Simulation summary

IrCo₂Cu₂Al [Imm2, No. 44] by r2SCAN => calculated band gap 0.00 eV
Y₂ScTiO₆ [R3̄, No. 148] by r2SCAN => electron effective mass 1.94 m_e
K₂TlInSb₂ [Cm, No. 8] by LDA => volume 34.2 Å³/atom
LiNbPtZn [F-43m] by LDA (VWN) => hole mass (harmonic mean over directions) 0.209 m_e
GaAl₄B₃P₈ [Cm, No. 8] by HSE06@PBE => calculated band gap 1.49 eV
CsAgCdS₂ [I4̄m2, No. 119] by RS-DDH => calculated smallest direct gap 2.272 eV, median energy of the optical transitions 7.213 eV [measured: CsAgCdS2 (alloy, I4/mmm): band gap 2.42 eV (diffuse reflectance)]
UNi2 [Cmcm] by PBEsol => density of states within about 0.2 eV of the Fermi level 1.938 states/eV per atom
CaMgHg2Al2 [P-3m1] by PBEsol => density of states within about 0.2 eV of the Fermi level 0.341 states/eV per atom
Ta₂Nb₃Au [Cmmm, No. 65] by PBEsol+DMFT => largest lasting moment of a d shell in the paramagnet 0.150 μB, largest instantaneous moment of a d shell 1.760 μB, mass enhancement of the quasiparticles 1.079
Hf₂TiGe [Cmcm, No. 63] by PBEsol => lowest optical phonon at the zone centre (negative if imaginary) 39.68 cm⁻¹
C₁₀H₄N₂S₂ [P1̄, No. 2], at 2 GPa by LDA => electron effective mass 1.69 m_e
ordered Mg₀.₂Hg₀.₂Zn₀.₆Se [Imm2, No. 44] by rSCAN => calculated band gap 1.19 eV